Crystal & Symmetry & Case & Functional & Remark & CBM depth below vacuum [eV] & expt. \\
\hline
ZrTiO$_{4}$ & - & (100)-cut slab, thickness ≈ 10 Å & GGA-PBEsol & - & 4.02 & - \\
LiI & - & (110)-cut slab, thickness ~11 Å, H replacing the outermost I atoms & GGA-PBE & - & 1.36 & - \\
wurtzite GaN & P63mc & (10-10) surface, 8.4 Å film & PBE0@PBE & - & 3.57 & electron affinity 4.06 eV ((10-10) face, scanning tunnelling spectroscopy in vacuum) \\
BiSb$_{3}$Se$_{2}$Te$_{4}$ & - & neutral Te vacancy (site 1 of 4) in a sheet, 20-atom supercell & GGA-PBE & doubtful & 4.22 & - \\
(001) orthorhombic CsI$_{3}$ surface & No. 62 & 5.0 Å slab & HSE06@PBE & - & 3.68 & - \\
TiSnS$_{4}$ & - & 2D sheet & HSE & - & 6.18 & - \\
(010) monoclinic Cu$_{2}$GeS$_{3}$ surface & No. 9 & 11.3 Å slab & DFT-LDA & - & 4.95 & - \\
rutile TiO2 & P42/mnm & (110) surface, 16.1 Å film & DFT-LDA & - & 6.00 & TiO2 (rutile, P42/mnm): electron affinity 4 eV (single crystal, vacuum-reduced n-type, derived using Au work function 4.9 eV, Au Schottky barrier height) \\
(11$\bar{2}$0) wurtzite ZnTe surface & No. 186 & 8.6 Å slab & r²SCAN & - & 2.97 & ZnTe (zincblende, F-43m): electron affinity 3.53 eV \\
BiSbSe2Te & P2/m & sheet, 1 layer & PBE+D3(BJ) & - & 4.67 & - \\
α-SnSe & Pnma & sheet, 2 layers & r²SCAN & - & 3.46 & SnSe (orthorhombic (GeS-type, Pnma)): electron affinity 4.03 eV ((100) face, photoemission plus optical absorption) \\
(0001) phenacite-type Ge$_{3}$N$_{4}$ surface & - & 6.2 Å slab & GGA-PBE & - & 4.95 & - \\
ZnCdO2 & P4/mmm & (110) surface, 11.5 Å film & r²SCAN & - & 4.40 & - \\
In2AlP2As & Imm2 & (100) surface, 6.2 Å film & HSE06@PBE & - & 4.43 & - \\
(010) orthorhombic HfSiO$_{4}$ surface & No. 65 & 9.8 Å slab & GGA-PBEsol & - & 5.69 & - \\
Mg4PBr5 & P-62m & (10-10) surface, 13.6 Å film & revPBE+D3(BJ) & - & 3.36 & - \\
MgSiO3 & R3c & (11-20) surface, 9.7 Å film & r²SCAN+rVV10 & - & 2.47 & - \\
(11$\bar{2}$0) trigonal CdMgS$_{2}$ surface & No. 156 & 8.2 Å slab & HSE06@PBE & - & 3.55 & - \\
GaAl5N6 & P31m & (10-10) surface, 14.1 Å film & DFT-LDA & - & 3.19 & - \\
(010) monoclinic GaAl$_{5}$P$_{2}$As$_{4}$ surface & No. 8 & 6.0 Å slab & GGA-PBE & - & 4.95 & - \\
(11$\bar{2}$0) rhombohedral Sn$_{4}$GeSeTe$_{4}$ surface & No. 160 & 4.3 Å slab & GGA-PBEsol & - & 3.87 & - \\
monoclinic Hf$_{2}$ZrSSe$_{5}$ & No. 8 & 2D sheet, 2 layers thick & HSE06@PBE & - & 4.67 & - \\
α-GeSe & - & 2D sheet, 5 layers thick & GGA-PBE & - & 3.73 & GeSe (Pnma): electron affinity 4.27 eV (ionisation energy less the band gap) \\
yellow TlI & - & 2D sheet, layer number N = 1 & rev-vdW-DF2 & - & 2.66 & TlI (Cmcm): electron affinity 3 eV (p-type) \\